compound & symmetry & system & expt. & functional & remark & result \\
\hline
GaN$_{3}$Y$_{2}$ & I4/mmm, tetragonal & - & - & r2SCAN & - & effective mass of electrons 0.30 m_e \\
HgMnS2 & Cm & - & - & PBE & - & theoretical band-gap energy 0.51 eV \\
ordered CoGe$_{0.4}$Si$_{0.6}$ & P4/mmm, tetragonal & - & - & PBE & - & V/N 11.5 Å^3/atom \\
In$_{3}$Sn & Cm, monoclinic & - & - & r2SCAN & - & E$_{f}$ 0.03 eV atom⁻¹ \\
ordered HfTa$_{1.5}$Nb$_{0.5}$C$_{3}$ & Cm, monoclinic & - & - & RPBE & doubtful: it includes the strain energy of another functional's geometry & E$_{f}$ -0.76 eV atom⁻¹ \\
Zr3CN & R-3 & - & - & PET-OMat-S (machine-learned potential) & - & V/N 15.0 Å^3/atom \\
LuTe & Fm-3m, cubic & using the LuSe cell parameters & - & PET-OMAD-S (machine-learned potential) & - & C$_{11}$ 338.6 GPa; C$_{12}$ 37.95 GPa; C$_{44}$ -32.12 GPa \\
CoLiSc$_{2}$ & Fm-3m, cubic & - & - & r2SCAN & - & C$_{44}$ 16.31 GPa; Poisson's ratio from the Hill-averaged bulk and shear moduli 0.357; longitudinal sound velocity v$_{l}$ (polycrystalline) 5.344 km s⁻¹; speed of sound (shear waves, polycrystal) 2.521 km s⁻¹; θ$_{D}$^el 331.8 K \\
rock-salt MgSe & Fm-3m, cubic & uniaxial ε_[110] = +1.5%, ε$_{⊥}$ = 0 & unstrained MgSe (zinc blende, F-43m): band gap 4.05 eV (300 K) & HSE06@PBE & - & theoretical band-gap energy 2.53 eV \\
fcc Ca & Fm-3m & - & - & PBEsol & - & density of states within about 0.2 eV of the Fermi energy 1.290 states/eV per atom; unscreened plasma energy averaged over polarisation directions 4.078 eV; mean ρ$_{0}$ × λ over crystal directions 11.93 10⁻¹⁶ Ω m² \\
ordered ZrS$_{0.5}$SeTe$_{0.5}$ & P3m1, trigonal & -1% [1-100] uniaxial strain & - & PBE+D3(BJ) & - & average lateral strain 0.369 % \\
KBiZr2O6 & Pmm2 & +2.4% uniaxial strain along [010] & - & PBE & doubtful & directional harmonic mean hole mass ⟨1/m$_{h}$*⟩⁻¹ 1.918 m_e \\
Co$_{6}$Ge$_{6}$Zr & P6/mmm, hexagonal & - & - & r2SCAN & - & density of states within about 0.4 eV of the Fermi energy 0.592 states/eV per atom \\
wurtzite AsIn & - & - & AsIn (wurtzite, P63mc): band gap 0.44 eV (nanostructure, 300 K, polarized photocurrent spectroscopy) & PBEsol0 & - & theoretical E$_{g}$^dir 1.174 eV \\
Co$_{4}$Ga$_{4}$Sr$_{3}$ & I-43m, cubic & - & - & PBE & - & V/N 19.7 Å^3/atom \\
hcp Ni & - & - & Ni (Fm-3m): volume 10.94 Å³/atom (diffraction) & EAM (force field) & - & V/N 10.7 Å^3/atom \\
AuNi$_{2}$Sn & Cmcm, orthorhombic & -1.2% [100] uniaxial strain & - & PBEsol & - & unit-cell parameter a 5.993 Å; lattice constant b 8.835 Å; unit-cell edge length c 4.301 Å; mass density 12.63 g cm⁻³; mean NN distance 2.591 Å; minimum first-shell coordination distance d$_{min}$ of Sn 2.586 Å \\
ordered Cd$_{3}$As$_{1.5}$Sb$_{0.5}$ & R-3m, rhombohedral & - & - & LDA & - & V/N 25.9 Å^3/atom \\
Y5Co2Al2 & Pbam & - & - & PBE & - & magnetic moment per atom 0.00 μ_B/atom \\
zinc-blende CHf & - & +2.4% [111] uniaxial strain & - & PBEsol & without LO-TO splitting & highest-frequency Γ mode without LO–TO splitting 563 cm⁻¹ \\
ordered Sr$_{0.5}$Ca$_{0.5}$HfO$_{3}$ & P4mm, tetragonal & - & - & PBEsol & - & effective mass of electrons 0.57 m_e \\
Co$_{3}$Ge$_{2}$Nb$_{3}$Si & P-62m, hexagonal & - & - & r2SCAN & - & magnetic moment per atom 0.27 μ_B/atom \\
ordered GeS$_{0.2}$Te$_{0.8}$ & I4/mmm, tetragonal & - & - & LDA & doubtful: the gap is so narrow that the bands may be crossed or inverted & theoretical band-gap energy 0.05 eV \\
LiSbSeTe & P3m1, trigonal & - & - & PBE0 & - & theoretical band-gap energy 1.87 eV \\